TiC-gated stack of 1.8-nm-thick HfO2 on 0.7-nm-thick SiO2 with 4 N at the second atomic plane and with 3 of the O-plane sites and 4 of the contact-plane sites left empty by our DFT code (r2SCAN) => threshold voltage -0.269 V, log10 of the gate leakage -1.50 A/cm², channel charge 15.8 10¹²/cm², effective work function 3.94 eV
Zr Σ7(21-30) with two Ni by our DFT code (PBE) => boundary energy -0.703 J/m², segregation energy -1.71 eV per solute
TiMo2CN2 [P63/mmc] by r²SCAN => net moment 0.00 μB per atom
diamond C(111) surface with 2/3 ML H and 1/3 ML SH by VASP (PBE) => grafting energy 0.362 eV per site, ionisation potential 4.46 eV
Tl2C2O4 [P21/c] by r2SCAN+rVV10 => volume 15.2 Å³ per atom [experimental value: volume 15.88 Å³/atom (296 K, diffraction)]
tetragonal HfTiSe [#129] by r2SCAN+rVV10 => net moment 0.00 μB per atom
HfN electrode on 2.3-nm-thick HfO2 and 0.7-nm-thick SiO2 with 2 aluminum atom(s) in the capping plane, 3 oxygen-plane and 4 contact-plane sites unoccupied, and 3 oxygen atom(s) in the second plane by our DFT code (LDA) => threshold voltage -0.246 V, log10 of the gate leakage -3.54 A/cm², effective work function 3.97 eV, work of separation 5.71 J/m²
hexagonal CuRhO2 [#194] by HSE06 => calculated band gap 2.25 eV [experimental value: CuRhO2 (R-3m): optical gap 1.9 eV (roughly, at an unstated temperature, by diffuse reflectance, on a powder)]
tetragonal Cs2HgO2 [#139] by r2SCAN+rVV10 => energy of formation -1.20 eV per atom
monoclinic Zn3AsICl2 [#6] by r2SCAN+rVV10 => density 4.19 g/cm³, energy above competing phases 15 meV/atom, cohesive energy 2.56 eV/atom
ZnTe containing 10^17.4 Sb atoms/cm³, grown at 920 °C and anion richness 0.65 (0 = anion-poor, 1 = anion-rich) by VASP (PBEsol with hybrid band edges) => log10 of the holes per cm³ 17.26, log10 of the compensating charge per cm³ 15.01, supersaturation -0.170 eV
tetragonal Sr3Sc2O5Br2 [#139] by r2SCAN+rVV10 => calculated band gap 4.61 eV
tetragonal AcAlN2(110) surface [#129] by r2SCAN+rVV10 => surface energy 1.40 J/m²
LiMo6S8 [P1] by r²SCAN => volume 18.3 Å³ per atom
Au deposited on Pd(100) at 330 K and 0.003 ML/s by PBE hop and exchange barriers with kinetic Monte Carlo => atoms swapped into the seed 0.0 %
Ba3Sb2O3 [R-3] by r²SCAN => energy of formation -1.87 eV per atom
Mg2Ti5N8 [C2/m] by r²SCAN => energy of formation -1.52 eV per atom
tetragonal SrBe2N2 [#140] by DD-r2SCANH with spin-orbit coupling => calculated band gap 3.80 eV
monoclinic KLaSiSe4 [#4], interstitial H atom (H_i) by the study of a defect (r2SCAN+rVV10, against HSE06's band edges) => defect's formation energy in mid-gap, under the growth that favours it 1.82 eV, formation energy of interstitial H⁺ at the valence-band top 0.33 eV
Na2GeTeO6 [P21/c] by r²SCAN => net moment 0.00 μB per atom
cubic ThIr2 [#227] by PBE => net moment 0.00 μB per atom
orthorhombic ErPdGa2(010) surface [#63] by PET-MAD => adsorption energy of whole CH4 by a learned potential, which relaxed the structures -0.31 eV
monoclinic CaCoAlO4 [#11] by r²SCAN => density 4.22 g/cm³, energy above competing phases 4 meV/atom, cohesive energy 5.74 eV/atom
baddeleyite-type NbON by HSE06 => calculated band gap 2.74 eV [experimental value: NbON (P21/c): band gap 2.1 eV (film)]
TiMo2Si6 [C222], (001) surface by r²SCAN (remark: on the MoSi2 side of (001), with the saddle 0.37 eV below the gas) => barrier to splitting gaseous H2 in r2SCAN 0.00 eV
bismuthinite (Bi2S3) [#62] by r²SCAN => energy of formation -0.43 eV per atom [experimental value: formation enthalpy -34.2 kcal/mol, or -0.297 eV/atom (298 K)]
Sr2TiGeO6 [Fm-3m], ion: H, by: interstitial, directions: 3 by r2SCAN (on a learned potential's structures, which DFT didn't relax again where its forces were small, with any size correction from that potential's own relaxations) => migration barrier for interstitial H in all three directions 0.31 eV
monoclinic BiScGeTe4 [#12] by r2SCAN+rVV10 => density 6.18 g/cm³, energy above competing phases 37 meV/atom, cohesive energy 3.55 eV/atom
10^15 cm⁻³ Na-doped CuInSe2 from growth at 350 °C, Cu share 1 and anion share 1 by our DFT code (r2SCAN) => log10 of the holes per cm³ 21.05, log10 of the compensating charge per cm³ 17.86, supersaturation -0.321 eV
monoclinic TiP2O7 [#4] by HSE06 => calculated least direct gap 4.82 eV
cubic Co2BeSi [#225] by a calculation of the electrons' pair interaction (RPA screening on LDA's bands, with Morel-Anderson retardation) => Coulomb repulsion μ* for phonons of 25 meV 0.10
trigonal Ca4O3(OH)2(0001) surface [#164] by r2SCAN+rVV10 => ionization potential 4.34 eV